At the DFT (LDA) level, HfZrRh2Sb2 in R3m, No. 160 shows an average volume per atom of 19.8 Å³/atom.

According to DFT (PBEsol), Na2ZnSnSe4 in I-42m, No. 121 has an average volume per atom of 28.2 Å³/atom.

At the hybrid DFT (HSE06) level, Ba6HfO8 in Fm-3m shows an average volume per atom of 20.6 Å³/atom.

According to HISS, La4Ru4SiGe3 in I4mm has an average volume per atom of 22.0 Å³/atom.

At the DFT (PBEsol) level, VPbO2 in R-3m, No. 166 (+2% uniaxial strain along [11-20]) shows an average volume per atom of 14.3 Å³/atom.

According to PET-OMAD-S (machine-learned potential), Ta2NbSn2 in P4/mbm, No. 127 has an average volume per atom of 19.3 Å³/atom.

According to DFT (PBEsol), SrPd2Al in Pmmn, No. 59 has an average volume per atom of 21.6 Å³/atom.

At the MS2 level, InSb2 in P-3m1 shows an average volume per atom of 27.6 Å³/atom.

According to PBE0, In2GaAlP3Bi in Cm, No. 8 has an average volume per atom of 25.4 Å³/atom.

At the BLYP level, HgTlInSnI4 in Cm, No. 8 (remark: doubtful: it relaxed to a cell whose proportions differ from the given one's by over 8%) shows an average volume per atom of 51.2 Å³/atom.

At the PET-OMat-S (machine-learned potential) level, FeIr3 in P4/mmm (+2.25% biaxial strain in the (001) plane) shows an average volume per atom of 14.2 Å³/atom.

According to DFT (PBEsol), Hf4NiZn in Cmmm, No. 65 has an average volume per atom of 18.2 Å³/atom.

At the DFT (PBEsol) level, B2NP in Pmn21, No. 31 (at 3 GPa) shows an average volume per atom of 8.4 Å³/atom.

At the DFT (LDA) level, Ga4PAsSb2 in Pmm2, No. 25 shows an average volume per atom of 24.2 Å³/atom.

At the PET-MAD-S 1.6+D3(BJ) (machine-learned potential) level, Rh3P3I5F in P31m, No. 157 shows an average volume per atom of 24.4 Å³/atom.

According to HISS, TiNbCuAl3 in R3m has an average volume per atom of 14.9 Å³/atom.

At the DFT (PBEsol) level, YNbS4 in C2/c, No. 15 shows an average volume per atom of 20.8 Å³/atom.

According to DFT (PBEsol), Cs2Sn2Br5I in Amm2, No. 38 has an average volume per atom of 39.2 Å³/atom.

According to DFT (r2SCAN), K2Li2SnSe4 in C2/m, No. 12 has an average volume per atom of 24.9 Å³/atom.

In the lab, VIr (P4/mmm) shows a volume of 13.79 Å³/atom (diffraction). According to DFT (r2SCAN), L10 VIr has an average volume per atom of 13.6 Å³/atom.

According to GFN1-xTB (tight binding), InAl6P6As in R3m, No. 160 has an average volume per atom of 22.1 Å³/atom.

At the DFT (LDA) level, InGa4P4Sb in R3m, No. 160 shows an average volume per atom of 22.1 Å³/atom.

According to PET-OMat-S (machine-learned potential), Si2CGe in P3m1, No. 156 (+0.8% biaxial strain in the (0001) plane) has an average volume per atom of 15.5 Å³/atom.

According to PET-OMAD-S (machine-learned potential), ScHf2Rh3 in P4/mmm (remark: doubtful: it relaxed to a cell whose proportions differ from the given one's by over 8%) has an average volume per atom of 16.7 Å³/atom.